DFT results

Calculations on a two-dimensional structure of Br3 Ti1 (uniaxial ε = +1.5% along the shortest lattice translation) with GGA-PBE yield a total magnetic moment per atom of 0.25 μB per atom. Calculations on PbGe7 (P3m1) with LAK yield an electronic DOS in a window of about ±0.2 eV centered on the Fermi energy of 0.084 states/eV per atom. With GGA-PBE, we obtain for ordered Ge₀.₇₅Si₀.₂₅O₂ (No. 10) an a-axis length of 4.417 Å, a b of 2.854 Å, a lattice constant c of 8.859 Å, a calculated density of 5.560 g/cm^3 and a mean nearest-neighbour distance of 1.854 Å. Calculations on Mn1 S1 (No. 194) (P = 3 GPa) with WC yield a total density of states (TDOS) at E_F of 0.075 states/eV per atom and a largest atomic spin magnetic moment of 3.720 Bohr magnetons. When Mn1 S1 (α, Fm-3m) at ambient pressure is measured, the ordered moment is 5 μB (for Mn, low temperature, neutron diffraction). Calculations on La1 Li2 (No. 227) with GGA-PBEsol yield an E_form of 0.12 eV per atom. With GGA-PBEsol, we obtain for As1 Nb1 (No. 109) a cell volume per atom of 17.1 Å³/atom. When it is measured, the volume is 17.39 Å³/atom (diffraction). With GGA-PBEsol, we obtain for Co2NiAl (I4/mmm) (+0.75% shear strain between [100] and [001]) a mean nearest-neighbour distance of 2.484 Å, a shortest Ni–neighbor distance in the first coordination shell of 2.484 Å and a d_max from Ni to its first coordination shell of 2.503 Å. With DFT-LDA, we obtain for HfMoC2 (P4/mmm) (on the lattice of TaMoC2) a calculated E_g of 0.00 eV. Calculations on Ga1 Nb1 Se2 Te2 (No. 187) with r2SCAN+D3(BJ) yield an electronic DOS in a window of about ±0.2 eV centered on the Fermi energy of 1.096 states/eV per atom. With GGA-PBEsol, we obtain for Al2 Cu1 Ir1 (No. 186) an electronic DOS in a window of about ±0.2 eV centered on the Fermi energy of 0.405 states/eV per atom. Calculations on N2 Pb1 Ti1 (No. 166) (P = 4 GPa) with GGA-PBE yield a cell volume per atom of 12.9 Å³/atom. Calculations on Mn3 N1 Ni1 (No. 115) with TPSS yield a total magnetic moment per atom of 0.00 μB per atom. Calculations on C2 Ge4 Si5 Sn1 (No. 8) (uniaxial [100] strain of +1.6%) with GFN1-xTB (tight binding) yield an electronic DOS in a window of about ±0.4 eV centered on the Fermi energy of 0.097 states/eV per atom, a strain energy per atom of 1.335 meV atom⁻¹ and a longitudinal stress in uniaxial tension (+) or compression (−) of 1.389 GPa. Calculations on FeCoMn2B4 (Pm) with DFT-LDA yield an E_form of -0.49 eV per atom. Calculations on Be1 Se1 Te1 Zn1 (No. 25) (ε_biax = +3.6% in the (100) plane) with PET-MAD-S 1.6+D3(BJ) (machine-learned potential) yield a cell volume per atom of 24.5 Å³/atom. With SCAN, we obtain for ordered Sn₂.₅Ge₀.₅C₂ (No. 160) (P = 20 GPa) an electronic DOS in a window of about ±0.2 eV centered on the Fermi energy of 0.172 states/eV per atom. Calculations on ZrPdS4 (P2/m) with revTPSS (remark: doubtful: it includes the strain energy of another functional's geometry) yield an E_form of -0.79 eV per atom. With GGA-PBE, we obtain for Co3 Fe1 (No. 221) (remark: doubtful) a mean magnitude of the group velocity on the Fermi surface of 3.125 10⁵ m/s. Calculations on Al1 Co1 Cu1 (No. 74) with GGA-PBEsol yield an a-axis length of 4.593 Å, a b of 4.707 Å, a lattice constant c of 6.768 Å, a calculated density of 6.785 g/cm^3 and a mean nearest-neighbour distance of 2.459 Å. Calculations on ordered AlSe₀.₅S₀.₅ (No. 187) with PBE+D3(BJ) yield a frequency of the lowest Γ-point optical mode (negative values denote imaginary frequencies) of 24.47 1/cm, a mean clamped-ion dielectric constant of 6.351, a long-wavelength index of refraction (isotropic average) of 2.520 and an optical birefringence (extraordinary minus ordinary) of -0.336. Calculations on Cd1 Cu1 Eu1 Pd1 (No. 216) with rSCAN yield a total magnetic moment per atom of 1.74 μB per atom. Calculations on ordered Si₀.₅Ge₀.₃Sn₀.₂ (No. 160) (uniaxial [0001] strain of -2.4%) with GGA-PBEsol yield a cell volume per atom of 23.1 Å³/atom. With GGA-PBEsol, we obtain for Ba4 O12 Sb1 Sc1 Ta2 (No. 123) (+2% [110] uniaxial strain, lateral dimensions fixed) (remark: doubtful) a strain energy per atom of 5.136 meV atom⁻¹. Calculations on ordered Cd₀.₅Zn₀.₅Se (No. 115) ((001) in-plane biaxial strain of +3%, no out-of-plane cell relaxation) with AM05 yield a hole eff. mass (directional harmonic avg.) of 0.169 m0.